Ru₂Co₂CuAl₃ (P2/m, #10), (001)-plane biaxial strain: +1.5%; SevenNet-0 (machine-learned potential); ΔE vs. the undeformed cell: 3.473 meV/atom; mean in-plane stress (negative in compression): 2.979 GPa
ZrTiN2 (P-3m1); SCAN; calculated energy gap: 0.00 eV
alpha-sodium disulfide, at 2 GPa; PBE+D3; atomic volume: 20.8 Å³ per atom [measured: NaS (R-3m) at ambient pressure: volume = 26.23 Å³/atom (diffraction)]
ordered Ge₀.₅Si₀.₅O₂ (F4̄3m, #216); HSE06@PBE; calculated minimum direct band gap: 6.233 eV